Computed values

[an optimally tuned hybrid with spin-orbit coupling] ZnBeSe2 in #122: calculated band gap = 4.0 eV
[r2SCAN meta-GGA] CdAlSbS in #29: calculated band gap = 1.6 eV
[r2SCANh] CdIn2GeN4 in #121: calculated band gap = 1.1 eV
[r2SCAN meta-GGA] Mg8In in #139: calculated band gap = 0.0 eV
[HSEsol] Ag2BeSiTe4 in #82: calculated band gap = 1.7 eV
[HSE06 hybrid DFT] La2SF4 in R-3m: calculated band gap = 4.8 eV
[HSE06 hybrid DFT] Er5Ge3N in #193 (remark: 4f levels left out): calculated band gap = 0.0 eV
[HSE06 hybrid DFT] MgCdTe2 in P-4m2: calculated band gap = 2.4 eV
[r2SCAN meta-GGA] La4Pt2Bi in Cmcm: calculated band gap = 0.0 eV
[HSE06 hybrid DFT] Ca8Sn15SiO40 in #8: calculated band gap = 3.2 eV
[HSE06 hybrid DFT] SrCa3Sn4O12 in #6: calculated band gap = 4.1 eV
[HSE06 hybrid DFT] TlAlI4 in #14: calculated band gap = 4.3 eV
[r2SCANh] Mg4Ga7AlSn4N16 in #82: calculated band gap = 2.5 eV
[r2SCAN+U] Ca3Co16AlO32 in C2: calculated band gap = 1.2 eV
[HSE06 hybrid DFT] In18VMo2O36 in P1: calculated band gap = 2.1 eV
[HSE06 hybrid DFT] CaCd2Sb2 in P-3m1: calculated band gap = 0.7 eV
[HSE06 hybrid DFT] Ba2O(SO4) in #14: calculated band gap = 5.0 eV
[r2SCAN meta-GGA] hafnium titanate in #2: calculated band gap = 3.6 eV; vs lab value: HfTiO4 (orthorhombic, Pbcn): optical gap = 3.42 eV (film, annealed, indirect allowed transition, XPS Hf:Ti 0.38:0.62, optical absorption)
[HSE06 hybrid DFT] Cu2ZnSiTe2Se2 in C2: calculated band gap = 1.5 eV
[G0W0 with spin-orbit coupling] MgZnTi2O6 in R3: calculated band gap = 5.4 eV
[HSE06 hybrid DFT] strontium pyrotantalate in #63: calculated band gap = 4.5 eV; vs lab value: band gap = 4.6 eV
[r2SCAN+rVV10] tellurobismuthite (bismuth telluride): calculated band gap = 0.7 eV; vs lab value: band gap = 0.15 eV (tellurobismuthite)
[r2SCAN meta-GGA] Th5As4Te in #12: calculated band gap = 0.0 eV
[HSE06 hybrid DFT] nitronium hexafluoroantimonate in #65: calculated band gap = 5.8 eV
[HSE06 hybrid DFT] WAl31Bi16P16 in #5: calculated band gap = 0.6 eV
[G0W0 with spin-orbit coupling] Bi2Ge2S5 in P-3m1: calculated band gap = 0.7 eV
[an optimally tuned hybrid with spin-orbit coupling] Ag2PbGeS4 in Ama2: calculated band gap = 2.2 eV; vs lab value: band gap = 1.68 eV (orthorhombic)
[r2SCAN meta-GGA] Hf2CN in #166: calculated band gap = 0.0 eV
[r2SCAN meta-GGA] SrTa2Nb2O6 in P4/mmm: calculated band gap = 0.0 eV
[HSE06 hybrid DFT] barium superoxide in #15: calculated band gap = 0.2 eV
[G0W0 with spin-orbit coupling] thortveitite-type indium germanate: calculated band gap = 4.5 eV; vs lab value: band gap = 4.43 eV
[HSE06 hybrid DFT] RhAl31Sb8As24 in #160: calculated band gap = 0.8 eV